Computed values

formula; space group; system; functional; remark; result; measured
Na6OPo2; P-3m1; -; rev-vdW-DF2; -; electron effective mass 0.11 m_e; -
ZrSnO4; P212121; -; N12; doubtful: it includes the strain energy of another functional's geometry; energy of mixing from ZrO2 and SnO2 in the Pbca structure 15.24 meV/atom; -
Ca2LaTaO6; C2/m; -; HSE06; -; volume 14.3 Å³/atom; -
Pt3TeS2Se3; Cm; -; LDA; doubtful: it includes the strain energy of another functional's geometry; formation energy -0.42 eV/atom; -
Al3BN4; P-43m; +1% biaxial strain in the (110) plane; r2SCAN; -; "energy relative to the unstrained cell 3.095 meV/atom; mean in-plane stress, positive in tension 5.313 GPa"; -
LuScSe2; P4/mmm; -; PET-OMat-S (machine-learned potential); -; "shear modulus (Hill average) 22.12 GPa; Young's modulus (Hill average) 60.53 GPa; elastic constant C11 109.8 GPa; elastic constant C12 96.81 GPa; elastic constant C13 22.76 GPa; elastic constant C33 183.3 GPa"; -
NaMoTl2F6; Fm-3m; -; LDA; doubtful: it includes the strain energy of another functional's geometry; formation energy -2.27 eV/atom; -
YNaSSe; Cmmm; -; r2SCAN+D3(BJ); -; volume 23.5 Å³/atom; -
infinite-layer SrCuO2; -; -; MS-PBEl; -; formation energy -1.67 eV/atom; -
Ga4NP3; P-4m2; -; evGW@r2SCAN; -; computed band gap 1.51 eV; -
MgMnC2O6; R-3; -1% equibiaxial strain in (10-10); PBEsol; without LO-TO splitting; highest zone-center phonon 1431 cm-1; -
MgZn5S4Te2; Cm; -; DD-r2SCANH+SOC; -; computed smallest direct gap 2.222 eV; -
Hf2Nb2CN3; Pmmm; -; PET-OMAD-S (machine-learned potential); without LO-TO splitting; highest zone-center phonon 650 cm-1; -
Pb2AlNbO6; I4/m; -; PBEsol; -; "density 8.741 g/cm³; mean distance to the nearest neighbour 2.094 Å; lattice constant a 5.532 Å; lattice constant c 7.825 Å; mean distance from the Pb site to its 12 nearest neighbours 2.767 Å"; -
SbH; P21/m; -; rev-vdW-DF2; -; "density 4.776 g/cm³; mean distance to the nearest neighbour 1.731 Å; lattice constant b 4.399 Å; β of the conventional cell 115.4 °; mean distance from the Sb site to its first shell of neighbours 1.731 Å"; -
SrAu2GaSn; Imm2; -; r2SCAN; -; formation energy -0.58 eV/atom; -
CsGeSbI6; P312; at 3 GPa; PBEsol; without LO-TO splitting; highest zone-center phonon 179 cm-1; -
CsCl-type MnRh; -; +0.8% equibiaxial strain in (110); HSE06; -; volume 14.8 Å³/atom; unstrained MnRh (Pm-3m): volume 14.20 Å³/atom (diffraction)
LuNbS4; C2/c; -; SevenNet-l3i5+D3(BJ) (machine-learned potential); -; bulk modulus 75 GPa; -
WPt2Cu; Pmmm; on the lattice of WRh2Cu; optB88-vdW; -; "density of states within about 0.2 eV of the Fermi level 0.792 states/eV per atom; mean Fermi velocity 3.751 10⁵ m/s"; -
Be2CdZn2S5; R3m; +1% biaxial strain in the (11-20) plane; r2SCAN+D4; -; "energy relative to the unstrained cell 1.815 meV/atom; mean in-plane stress, positive in tension 1.577 GPa"; -
FeMn3B2; Fmm2; +2% equibiaxial strain in (001); LDA; -; volume 8.4 Å³/atom; -
wurtzite AlAs; P63mc; -; PBEsol; without LO-TO splitting; highest zone-center phonon 357 cm-1; AlAs (zinc blende, F-43m): highest zone-centre phonon 363 cm⁻¹ (Raman)
Ba2PtO4; Cmmm; -; PBEsol; -; volume 19.1 Å³/atom; -
HfMoGe4; C2/m; using the NbMoGe4 cell parameters; LDA (VWN); -; density of states within about 0.2 eV of the Fermi level 0.311 states/eV per atom; -
TaNb2Mn; Immm; -; PBEsol; -; lowest optical phonon at the zone centre (negative if imaginary) 141.3 cm⁻¹; -
KPN2; Fd-3m; -; MACE-MPA-0 (machine-learned potential); -; "shear modulus (Hill average) 93.05 GPa; Young's modulus (Hill average) 231.9 GPa; elastic constant C11 214.6 GPa; elastic constant C12 121.3 GPa; elastic constant C44 147.4 GPa; Poisson's ratio (Hill average) 0.246"; -
ZrCr2Mn; F-43m; -; PBEsol; without LO-TO splitting; highest zone-center phonon 271 cm-1; -
Co3Ir3Ni2Si4; I-42m; -; HSEsol; -; volume 12.7 Å³/atom; -
YV2Ga2; I4/mmm; -; SevenNet-0 (machine-learned potential); -; volume 17.8 Å³/atom; -
SrPt4Ag; F-43m; -; SCAN; -; computed band gap 0.00 eV; -
KGaTe2; I4/mcm; -; PBEsol; -; "hole mass (harmonic mean over directions) 0.555 m_e; shear modulus (Hill average) 12.74 GPa; Young's modulus (Hill average) 31.75 GPa; elastic constant C11 34.52 GPa; elastic constant C12 13.79 GPa"; -